Simulation summary

[DFT-PBE] VS2, sheet (remark: doubtful): net moment = 0.13 μB/atom
[AM05] BFO (BiFeO3) [No. 161], spins ferromagnetic: net moment = 0.65 μB/atom; vs observed: BiFeO3 (perovskite): saturation moment per atom 0.01 μB (in a saturating field, 5 K, weak ferromagnetism of canted antiferromagnet, epitaxial film, SQUID magnetometry)
[DFT (r2SCAN)] AgMnVO5 [No. 31]: net moment = 0.38 μB/atom
[SCAN] barium manganate(V) (Ba3Mn2O8) [No. 166]: net moment = 0.31 μB/atom
[DFT-PBE] Na2MnNiO4 [No. 119], -2.4% biaxial strain in the (100) plane: net moment = 0.41 μB/atom
[DFT-PBE] WMn4Co10Ge5 [R-3m]: net moment = 1.19 μB/atom
[DFT (LDA)] LiFeNbO4 [No. 74], +1.2% uniaxial strain along [100]: net moment = 0.57 μB/atom
[DFT-PBE] perovskite-type ErRh3C: net moment = 0.56 μB/atom
[hybrid DFT (HSE06)] shandite Co3Sn2S2, +1% biaxial strain in the (0001) plane: net moment = 0.14 μB/atom; vs observed: unstrained Co3Sn2S2 (shandite, R-3m): saturation moment per atom 0.12 μB (single crystal, 5 K, VSM hysteresis loop with fit)
[PW91] Re3Co5 [No. 25], +2.4% biaxial strain in the (010) plane: net moment = 0.63 μB/atom
[optB88-vdW] ZrRu2N3 [No. 139], on the lattice of ZrNb2N3: net moment = 0.22 μB/atom
[DFT (r2SCAN)] MnFePt6 [No. 123]: net moment = 1.18 μB/atom
[hybrid DFT (HSE06)] CdCoSeTe [No. 8], on the lattice of CdMnSeTe: net moment = 0.00 μB/atom
[DFT-PBE] Ba2TiRuO6 [No. 123], at 4 GPa (remark: doubtful): net moment = 0.07 μB/atom
[vdW-DF-C09] FeNiB2 [No. 38], -1% uniaxial strain along [010]: net moment = 0.20 μB/atom
[DFT (r2SCAN)] B2 RhFe [Pm-3m]: net moment = 2.20 μB/atom; vs observed: saturation moment per atom 1.85 μB (CsCl-type, polycrystal, 52.0 at.% Rh; high-temperature ferromagnetic phase, extrapolated to 0 K, magnetization)